First-principles data

Al$_{2}$Au$_{6}$Ge (C2/m) | DFT (r2SCAN) | mean atomic volume 18.1 Å³ per atom
BaY4S6 (Cmcm) | DFT (r2SCAN) | mean atomic volume 24.1 Å³ per atom
CrIn$_{2}$Cl$_{2}$F$_{2}$ (P$\bar{1}$) | r²SCAN+U+rVV10 | mean atomic volume 21.3 Å³ per atom
Pr$_{12}$C$_{6}$I$_{17}$ (C2/c) | r²SCAN+rVV10 | mean atomic volume 34.1 Å³ per atom [experiment: volume = 33.56 Å³/atom (diffraction)]
Rh$_{3}$PbRb$_{2}$F$_{12}$ (R$\bar{3}$m) | DFT (r2SCAN) | mean atomic volume 16.2 Å³ per atom
Cr$_{2}$PbTl$_{2}$O$_{8}$ (R$\bar{3}$m) | DFT (r2SCAN) | mean atomic volume 15.9 Å³ per atom
In$_{4}$FeY (Cmcm) | DFT (r2SCAN) | mean atomic volume 22.6 Å³ per atom
C$_{14}$H$_{13}$BrO$_{4}$ (P$\bar{1}$) | r²SCAN+rVV10 | mean atomic volume 9.8 Å³ per atom
AlFeNa$_{2}$O$_{4}$ (P2/m) | r²SCAN+U | mean atomic volume 10.0 Å³ per atom
AlRbBr$_{6}$ (P1) | r²SCAN+rVV10 | mean atomic volume 34.5 Å³ per atom
V$_{4}$NbN$_{2}$ (C2/m) | DFT (r2SCAN) | mean atomic volume 11.6 Å³ per atom
GaInMnS$_{4}$ (R3m) | r²SCAN+rVV10 | mean atomic volume 21.6 Å³ per atom
NbTlB$_{2}$O$_{6}$ (Pna2$_{1}$) | DFT (r2SCAN) | mean atomic volume 13.7 Å³ per atom [experiment: volume = 13.69 Å³/atom (diffraction)]
Hg$_{3}$AuBr (R$\bar{3}$m) | r²SCAN+rVV10 | mean atomic volume 27.8 Å³ per atom
Sn$_{12}$Ni$_{4}$Ba (Im$\bar{3}$) | DFT (r2SCAN) | mean atomic volume 23.3 Å³ per atom
RbFr$_{5}$H$_{6}$ (C2/m) | r²SCAN+rVV10 | mean atomic volume 31.7 Å³ per atom
Pb4MgTi2WO12 (I4/mmm) | DFT (r2SCAN) | mean atomic volume 12.5 Å³ per atom
Cd$_{2}$CaSrF$_{8}$ (I$\bar{4}$m2) | DFT (r2SCAN) | mean atomic volume 13.9 Å³ per atom
CoY$_{3}$La (Pm$\bar{3}$m) | DFT (r2SCAN) | mean atomic volume 30.6 Å³ per atom
Cu$_{2}$Rh$_{2}$LaB (Cmm2) | DFT (r2SCAN) | mean atomic volume 15.0 Å³ per atom
Zr3Co8Ni (R3m) | DFT (r2SCAN) | mean atomic volume 13.3 Å³ per atom
Zn$_{3}$AgMg$_{2}$ (Fmmm) | DFT (r2SCAN) | mean atomic volume 16.9 Å³ per atom
Y3RhIn5 (P-62m) | DFT (r2SCAN) | mean atomic volume 23.9 Å³ per atom
ZnCu$_{2}$Sc (Fm$\bar{3}$m) | DFT (r2SCAN) | mean atomic volume 14.4 Å³ per atom